Computed values

At the r²SCAN+rVV10 level, cubic NaMoIn2F6 (Fm-3m) shows a V/N of 15.5 Å³ per atom.

At the r²SCAN level, hexagonal CsGdS2 (P63/mmc) shows a V/N of 29.8 Å³ per atom. As measured, it has a volume of 29.35 Å³/atom (293 K, diffraction).

According to r²SCAN, monoclinic Sr6SeTe5 (C2/m) has a V/N of 36.5 Å³ per atom.

According to DFT-LDA, half-Heusler TiIrAs (biaxial ε_∥ = +1%, (001) plane) has a V/N of 16.7 Å³ per atom.

At the GGA-PBEsol level, tetragonal Hf2ZrRh (P4/mmm) (uniaxial strain ∥ [110]: -0.8%) shows a V/N of 19.1 Å³ per atom.

At the PET-OMat-S (machine-learned potential) level, monoclinic Co2Fe3 (C2/m) (biaxial ε_∥ = -2.4%, (001) plane) shows a V/N of 11.1 Å³ per atom.

According to r²SCAN+D4, rhombohedral NaBa2TlI6 (R3) has a V/N of 48.3 Å³ per atom.

At the MS-PBEl level, RbHS (Cmcm) (at 1.5 GPa) shows a V/N of 25.6 Å³ per atom.